First-principles data

CsLuO2 in P21/c, temperature: 300
functional: Boltzmann equation in PET-MAD, on a structure that the potential relaxed and DFT didn't
relative coherence contribution to the lattice thermal conductivity at 300 K (BTE, machine-learned potential): 11.00 %
relative contribution of four-phonon processes to the scattering of heat-carrying modes at 300 K, from the Boltzmann transport equation with a machine-learned potential: 7.0 %
thermal-conductivity-weighted median phonon mean free path at 300 K from the BTE with a machine-learning interatomic potential: 6.9 nm
a-axis lattice thermal conductivity at 300 K (BTE, machine-learned potential): 1.75 W/mK
lattice contribution to the thermal conductivity along b at 300 K (Boltzmann transport, ML interatomic potential): 1.30 W/mK
c-axis lattice thermal conductivity at 300 K from the Boltzmann transport equation with a machine-learned potential: 3.18 W/mK

monoclinic BaCsO20Rb5Si8 in #6, temperature: 300
functional: DFT-r2SCAN
c-axis lattice thermal conductivity at 300 K from the Boltzmann transport equation with r2SCAN: 0.45 W/mK

cubic Ca3PbSe4(210) surface in #221
functional: r2SCAN+rVV10
surface energy σ: 0.7 J m⁻²

monoclinic FeTiO3 (ferrous titanate) in #9
functional: r2SCAN+U
mean atomic volume: 11 Å³ per atom
experiment: FeTiO3 (R-3): volume 10.53 Å³/atom (diffraction)

chalcopyrite cadmium silicon arsenide in #122
functional: HSEsol
magnetization M: 0.0 μ_B/atom

tetragonal BaBeNd2O5 in #140
functional: DFT-r2SCAN
formation energy from the elements: -3.3 eV/atom

BPON2 in Cc
functional: DFT-r2SCAN
mean atomic volume: 9 Å³ per atom

B1 indium(III) antimonide
functional: r2SCAN+rVV10
bulk modulus B: 59 GPa
experiment: InSb (F-43m): bulk modulus 46.6 GPa (293 K)

BaAu5 in P6/mmm
functional: DFT-r2SCAN
calculated density: 13.94 g cm⁻³
formation energy with respect to competing phases: -38 meV per atom
atomization energy per atom: 3.65 eV/atom
N(EF): 0.48 per eV per atom

Sr7Sn2Bi2 in R-3m, temperature: 900, bands: hse06, carriers: holes, doping: 19
functional: AMSET without the carriers' screening of phonons (r2SCAN's bands fitted to HSE06's, with spin-orbit coupling)
hole mobility at 900 K (AMSET): 1 cm² V⁻¹ s⁻¹
AMSET hole mobility along the second-best axis at 900 K: 1 cm² V⁻¹ s⁻¹
fraction of hole scattering due to polar phonons in the pure crystal at 900 K: 85 %
polar optical phonon scattering rate of holes in the pure crystal at 900 K: 506.7 per ps
hole mobility at p = 10¹⁹ cm⁻³ and 900 K (AMSET): 1 cm² V⁻¹ s⁻¹
AMSET electrical conductivity at 900 K for a hole concentration of 10¹⁹ cm⁻³: 1 S/cm

Bi2O2Te in I4/mmm
functional: DFT-r2SCAN
mean atomic volume: 20 Å³ per atom

lithiated spinel LiO2Ti
functional: DFT-r2SCAN
mean atomic volume: 9 Å³ per atom

monoclinic Cu2O11Ta4(110) surface in #15
functional: r2SCAN+U
surface energy σ: 1.2 J m⁻²

tetragonal BeTe2Zn in #115, temperature: 300
functional: Boltzmann equation in PET-MAD, on a structure that the potential relaxed and DFT didn't
relative contribution of four-phonon processes to the scattering of heat-carrying modes at 300 K, from the Boltzmann transport equation with a machine-learned potential: 10.0 %
thermal-conductivity-weighted median phonon mean free path at 300 K from the BTE with a machine-learning interatomic potential: 366.8 nm
a-axis lattice thermal conductivity at 300 K (BTE, machine-learned potential): 22.35 W/mK
lattice contribution to the thermal conductivity along b at 300 K (Boltzmann transport, ML interatomic potential): 22.35 W/mK
c-axis lattice thermal conductivity at 300 K from the Boltzmann transport equation with a machine-learned potential: 15.98 W/mK

monoclinic Cr5GaSe8 in #12
functional: DFT-r2SCAN
magnetization M: 1.1 μ_B/atom

tetragonal AuCuSiTe4Zn in #82, temperature: 300
functional: Boltzmann equation in PET-OMat, on a structure that the potential relaxed and DFT didn't
MLIP-BTE ⟨κ_lat⟩ at 300 K: 1.03 W/mK
largest eigenvalue of the κl tensor at 300 K (MLIP + BTE): 1.13 W/mK
lattice thermal conductivity along the least conductive direction at 300 K (BTE, machine-learned potential): 0.82 W/mK
lattice thermal conductivity anisotropy ratio κ_max/κ_min at 300 K (BTE, machine-learned potential): 1.37
κL,avg (300 K, isotopically pure, BTE, MLIP): 1.04 W/mK
mean frequency-normalised phonon linewidth at 300 K from MLIP-based Boltzmann transport: 5.21 %

hexagonal Ga3LiP4Sn(11-20) surface in #186
functional: r2SCAN+rVV10
E_vac − E_VBM: 5.0 eV

monoclinic BaLaN4(110) surface in #5
functional: DFT-r2SCAN
surface energy σ: 0.8 J m⁻²

tetragonal K15NaNi8O16 in #123, temperature: 300
functional: Boltzmann equation in r2SCAN+U
mean relative phonon linewidth at 300 K (BTE, r2SCAN+U): 8.11 %

monoclinic C3Mo2Zr2(201) surface in #12
functional: DFT-r2SCAN
electron work function: 3.8 eV

triclinic O5WZr in #2
functional: r2SCANh
static εr: 32

monoclinic HfO6SnTi in #14
functional: DFT-r2SCAN
magnetization M: 0.0 μ_B/atom

monoclinic NiO3Pt in #12
functional: r2SCAN+U
bulk modulus B: 170 GPa

Th5SnO12 in Pca21, (120) surface
functional: DFT-r2SCAN
E_vac − E_VBM: 6.1 eV